crystal, space group, functional, result, experimental value
Ir1 Pt1 Rh2, P3m1, DFT-r2SCAN, mean atomic volume 14.2 Å3/atom, -
TlHgCl3, Pnma, DFT-r2SCAN, computed band gap 3.06 eV, "band gap 2.74 eV (single crystal, 292 K, optical absorption edge)"
mercuric chloride (HgCl2), Cmc21, DFT-HSE06, computed minimum direct energy gap 4.18 eV, HgCl2 (Pnma): band gap 4.4 eV
Bi1 Pt3, Pm-3m, DFT-PBE, mean atomic volume 18.2 Å3/atom, -
La1 Ni1 O1 P1, P4/nmm, DFT-r2SCAN, elastic shear modulus 49 GPa; Young's modulus of elasticity 128 GPa, -
lithium gallium telluride (LiGaTe2), P-42c, r²SCAN+D4, ΔHf -0.71 eV atom⁻¹, -
ordered Ba0.5Ca0.5ZrO3, R3, DFT-HSE06, computed band gap 5.42 eV, -
Ag1 F6 Fe1 Pd1, Pmma, "r²SCAN linear response, Monte Carlo", Néel point calculated by the linear-response method 607 K, -
CoCr2O7, C2, r²SCAN+U, net magnetic moment μ 0.00 μB per atom, -
manganese tetrafluoride (MnF4), Cmce, r²SCAN+rVV10, ΔHf -2.56 eV atom⁻¹, MnF4 (phase not stated): formation enthalpy -1108 kJ/mol (298 K)
Hf1 S1 Se1, R3m, DFT-r2SCAN, mean atomic volume 25.7 Å3/atom, -
silver sulfide (Ag2S), P212121, r²SCANh, ρ_calc 7.47 g/cm3; energy relative to competing phases 27 meV atom⁻¹, Ag2S (P21/c): density 7.326 g/cm³ (298 K)